TlPdF₃ in Pm3̄m by DFT-LDA => mean density of states in a window of roughly ±0.4 eV centred on E_F 0.282 states/eV per atom
ScNbS4 in P2/c by MACE-MPA-0+D3(BJ) (machine-learned potential) => E_f -1.27 eV per atom
TiSnS₂Te₂ in P3m1, constrained to the ZrSnS₂Te₂ lattice by LDA+SOC => mean density of states in a window of roughly ±0.2 eV centred on E_F 0.292 states/eV per atom
ScBiO₃ in Cc, under biaxial strain of -1.5% in the (100) plane by DFT (PBEsol) (remark: without LO-TO splitting) => top zone-centre optical mode 669 cm⁻¹
ScHfO₂ in P6₃/mmc by HSE06 hybrid DFT => calculated VBM–CBM gap 0.00 eV
ordered SnS₀.₂₅Se₀.₇₅ in R3̄m, uniaxial strain ε = -1.2% along [11̄00] by PET-OMAD-S (machine-learned potential) => lowest Γ-point phonon frequency excluding acoustic modes (imaginary reported as negative) 26.17 cm⁻¹
ordered Sn₀.₅Si₀.₁₂₅Ge₀.₃₇₅ in R3m by AM05+SOC (remark: doubtful: it includes the strain energy of another functional's geometry) => E_f 0.10 eV per atom
NiAs-type aluminum arsenide in P6₃/mmc, under biaxial strain of +2.4% in the (0001) plane, other dimensions fixed by DFT-LDA => mean density of states in a window of roughly ±0.2 eV centred on E_F 0.194 states/eV per atom, average v_F 7.020 10⁵ m/s, strain energy per atom 12.23 meV per atom, average in-plane stress (σ_xx + σ_yy)/2 (tensile > 0) 4.503 GPa
A15 Nb3Pt in Pm-3n by vdW-DF-cx => V/N 17.0 Å³ per atom [experimental value: volume 17.16 Å³/atom (diffraction)]
Pb₄SSe₂Te in R3m, under biaxial strain of +3% in the (112̄0) plane by r2SCAN meta-GGA => strain energy per atom 10.50 meV per atom, average in-plane stress (σ_xx + σ_yy)/2 (tensile > 0) 1.680 GPa
ZrNbCN in P4/mmm by DFT (PBEsol) => mean density of states in a window of roughly ±0.2 eV centred on E_F 0.358 states/eV per atom, average v_F 7.875 10⁵ m/s, direction-averaged ω_p 7.308 eV, basal-plane Drude plasma energy ħω_p 7.275 eV, c-axis unscreened plasma energy 7.373 eV, ρ × λ (directional average) 7.521 10⁻¹⁶ Ω m²
FrScO₂ in P6₃/mmc by DFT (PBEsol) => E_f -2.52 eV per atom
Hf₂GaN in P6₃/mmc by HSE06 hybrid DFT => mean density of states in a window of roughly ±0.2 eV centred on E_F 0.265 states/eV per atom, arithmetic mean of the Voigt and Reuss shear moduli 116.2 GPa, isotropic Young's modulus in the Voigt–Reuss–Hill (VRH) scheme 284.3 GPa, C11 326.4 GPa, C12 86.97 GPa, C13 106.3 GPa
NbNiGe in I4/mmm by PET-OMat-S (machine-learned potential) => arithmetic mean of the Voigt and Reuss shear moduli 86.25 GPa, isotropic Young's modulus in the Voigt–Reuss–Hill (VRH) scheme 222.8 GPa, ΔE (vs. P4/nmm phase) 20.67 meV per atom, ν (Hill average) 0.292, speed of sound (longitudinal, polycrystalline) 5.865 km/s, speed of sound (shear waves, polycrystal) 3.181 km/s
HfO₂ (hafnium dioxide) in Pbcn by r2SCAN meta-GGA => crystal density 9.508 g/cc, mean nearest-neighbor separation 2.036 angstrom, cell length a 4.903 angstrom, b 5.742 angstrom, unit cell dimension c 5.223 angstrom, mean bond length between the Hf site and its 6 nearest neighbours 2.095 angstrom [experimental value: HfO2 (phase not stated): density 10.2 g/cm³]
CaPd₂PSi in I4mm by r²SCAN+rVV10 => E_f -0.91 eV per atom
ordered Hf₀.₇₅Zr₀.₂₅O₂ in P2/m by r2SCAN meta-GGA => directional harmonic mean hole mass ⟨1/m_h*⟩⁻¹ 2.035 m_0
HfSn2S6 in R-3 by r²SCAN+D3(BJ) => V/N 23.1 Å³ per atom
CsPt₂Se₃ in R3̄m by EV93 => calculated smallest direct gap 1.236 eV
2H-vanadium ditelluride in P6₃/mmc, constrained to the MoTe₂ lattice by r²SCAN+rVV10 (remark: without LO-TO splitting) => top zone-centre optical mode 311 cm⁻¹
ordered ZnS₀.₇₅Te₀.₂₅ in Pmm2 by DFT-LDA => V/N 20.3 Å³ per atom
AuPd2Sn in P4/mmm by PET-OMat-S (machine-learned potential) => C44 46.68 GPa, ν (Hill average) 0.398, speed of sound (longitudinal, polycrystalline) 3.698 km/s, speed of sound (shear waves, polycrystal) 1.523 km/s, Θ_D (elastic) 198.4 K
MgSrNF in R3m by RPA@r²SCAN => E_f -1.82 eV per atom
TaWNb2P4 in Fmm2 by vdW-DF2 => V/N 16.8 Å³ per atom
HfMoS₄ in R3m by rVV10 => E_f -1.15 eV per atom
MnPd₅ in P6̄2m, +4.5% shear, axes [11̄00] and [112̄0] by TM (remark: not the ground state) => magnetic moment per atom 0.85 Bohr magnetons per atom
MgCd₂WO₆ in R3 by OFR2 => calculated VBM–CBM gap 2.54 eV
Te (tellurium) in R3̄, pressure: 1.5 GPa by PET-OMAD-S (machine-learned potential) (remark: without LO-TO splitting) => top zone-centre optical mode 130 cm⁻¹ [experimental value: Te (P3221) at ambient pressure: highest zone-centre phonon 142 cm⁻¹ (Raman)]
RaAuSeF in P4/nmm by r2SCAN meta-GGA => lowest Γ-point phonon frequency excluding acoustic modes (imaginary reported as negative) -64.76 cm⁻¹
Na₃PSe₃S in R3m by r2SCAN meta-GGA (remark: without LO-TO splitting) => top zone-centre optical mode 529 cm⁻¹
CsKNaAs in P3̄m1 by MACE-MPA-0 (machine-learned potential) => lowest Γ-point phonon frequency excluding acoustic modes (imaginary reported as negative) 30.00 cm⁻¹
Sr₂ScAlO₆ in Fm3̄m by MACE-MPA-0 (machine-learned potential) => speed of sound (longitudinal, polycrystalline) 6.673 km/s, speed of sound (shear waves, polycrystal) 3.259 km/s, Θ_D (elastic) 466.0 K